DFT results

HSE06+D3(BJ) gives Sn3ZrS7Se (P3m1) (remark: without LO-TO splitting) an ω_max(Γ) of 373 cm^-1.
PBEsol predicts that InAu (P63/mmc) has a basal-plane resistivity due to electron-phonon scattering at room temperature of 9.846 μΩ cm, a c-axis ρe-ph at room temperature of 14.37 μΩ cm, an electron-phonon mass enhancement parameter λ of 0.626 and an electron mean free path (EMFP) at room temperature of 9.485 nm.
r²SCAN gives ordered Cd0.75Hg0.25Te (R3m) (+2.25% axial strain in the [1-100] direction) a strain energy of 2.207 meV per atom and a uniaxial stress (tension positive) of 0.906 GPa.
As measured, AlBiO3 (perovskite, R3c) has a density of 8.201 g/cm³ (from unit-cell volume). HSE06 gives AlBiO3 (Cm) an a of 5.154 Å, a unit-cell parameter b of 5.133 Å, a c-axis lattice parameter of 4.523 Å, a volumetric mass density of 7.888 g/cc, an average nearest-neighbour interatomic distance of 1.901 Å and an average nearest-neighbor distance around Al (CN = 5) of 1.865 Å.
r2SCAN+rVV10 predicts that AlNiZr (P63/mmc) has a ΔEf of -0.6 eV per atom.
HSE06 predicts that W2N (P63/mmc) (+3% biaxial strain in the (10-10) plane) has an average DOS within approximately ±0.2 eV of the Fermi level of 0.426 states/eV per atom, a strain energy of 41.42 meV per atom and a mean in-plane stress (negative in compression) of 16.52 GPa.
HSE06 predicts that HfMoSi2C4 (P3m1) has a second-order elastic constant C33 of 411.0 GPa, a second-order elastic constant C44 of 1.72 GPa and a Poisson's ratio (Voigt–Reuss–Hill average) of 0.416.
When Sb2SeTe2 (R-3m) is measured, the volume is 30.32 Å³/atom (302 K, diffraction). PBEsol+D3(BJ) predicts that Sb2SeTe2 (C2/m) has a volume of 28 Å3/atom.
When unstrained SnO2 (P42/mnm) is measured, the band gap is 3.5 eV (approximate). MGGAC predicts that rutile tin(IV) oxide (sheared by +2.4% between the [001] and [110] axes) has a calculated bandgap of 2.4 eV.
LDA gives Y4SeS3Te2 (C2) a calculated bandgap of 1.6 eV.
PBEsol predicts that Tl2ZnCl2 (I4/mmm) (remark: doubtful: the cell is unstable against strain in DFT) has a second-order elastic constant C11 of 8.82 GPa, a second-order elastic constant C12 of 14.99 GPa, a second-order elastic constant C13 of 9.34 GPa, a second-order elastic constant C33 of 17.64 GPa and a second-order elastic constant C44 of -5.11 GPa.
HSE06 gives Pb2MnSc3 (P-3m1) a total magnetic moment per atom of 0.4 μ_B/atom.